Calculated properties

formula  symmetry  system  expt.  theory  remark  highest optical phonon frequency at Γ [cm^-1]
Cr5Fe3  Cmmm  -  -  DFT-PBEsol  without LO-TO splitting  343
Ge7C  Pmm2  -  -  GFN1-xTB (tight binding)  without LO-TO splitting  437
MgTiPd4  Cmmm  -  -  HSE12  without LO-TO splitting  320
AgNi3Cu2  P-3m1  -  -  DFT-PBEsol  without LO-TO splitting  283
Ti2V2C3N  R-3m  -  -  hybrid DFT (HSE06)  without LO-TO splitting  750
Fr2KScCl6  Fm-3m  -  -  PET-MAD-S 1.6 (machine-learned potential)  without LO-TO splitting  293
SrCaInN  Cmcm  -  -  SevenNet-l3i5 (machine-learned potential)  without LO-TO splitting  379
Cu3AsTe4  I-42m  -  -  PET-MAD-S 1.6 (machine-learned potential)  without LO-TO splitting  193
C28H14Cl2N4  P-1  +0.75% biaxial strain in the (001) plane  -  r²SCAN+D3(BJ)  without LO-TO splitting  3204
YSc2Sn4  Immm  -  -  DFT (r2SCAN)  without LO-TO splitting  230
Hf4BO3  Pm-3m  -  -  SevenNet-0 (machine-learned potential)  without LO-TO splitting  621
Pt2RhAl3  P4/mmm  -  -  DFT-PBEsol  without LO-TO splitting  357
Ca2Cu2PAs  P-6m2  -  -  PET-MAD-S 1.6 (machine-learned potential)  without LO-TO splitting  259
TiOsFeAl  F-43m  -  -  DFT (r2SCAN)  without LO-TO splitting  338
YCo2As2  I4/mmm  -  -  DFT (LDA)  without LO-TO splitting  307
GeSb2Se2Te2  R-3m  -  -  DFT (LDA)  without LO-TO splitting  174
BeMg2Se2Te  P3m1  -  -  DFT (r2SCAN)  without LO-TO splitting  503
Mo2Co3  R-3m  -  -  EAM (force field)  without LO-TO splitting  251
AgPt4Zn3  I4/mmm  -  -  MACE-MPA-0 (machine-learned potential)  without LO-TO splitting  189
CaLaAlSn  Amm2  -  -  DFT-PBEsol  without LO-TO splitting  250
BaSr2SnO  P4/mmm  -  -  BLYP  without LO-TO splitting  233
Mn4NiIr3  I4/mmm  -  -  MACE-MPA-0 (machine-learned potential)  without LO-TO splitting  281
SnSi5  R32  -  -  DFT-PBEsol  without LO-TO splitting  484
MgSc2Fe  P4/mmm  -1% biaxial strain in the (001) plane  -  DFT (r2SCAN)  without LO-TO splitting  284
V2Cu5Pd  P-4m2  -  -  SevenNet-l3i5 (machine-learned potential)  without LO-TO splitting  247
C6H6Al2F2O4  P-1  -  -  SevenNet-0+D3(BJ) (machine-learned potential)  without LO-TO splitting  3272
C4O2Te4  P21/c  -  -  rVV10  without LO-TO splitting  1610
SrTiH4  R-3m  at 4 GPa  -  PET-MAD-S 1.6 (machine-learned potential)  without LO-TO splitting  1456
wurtzite InSb  -  -  InSb (zincblende, F-43m): highest zone-centre phonon 179.6 cm⁻¹ (300 K, polarized micro-Raman)  DFT-PBEsol  without LO-TO splitting  175
LaCoSn6  P4/mmm  -  -  PET-OMat-S (machine-learned potential)  without LO-TO splitting  152
Fe3CoPdNi  P4mm  -  -  PET-OMat-S (machine-learned potential)  without LO-TO splitting  249
Ba4Sr6PdRh  Pmmm  -  -  MACE-MPA-0 (machine-learned potential)  without LO-TO splitting  137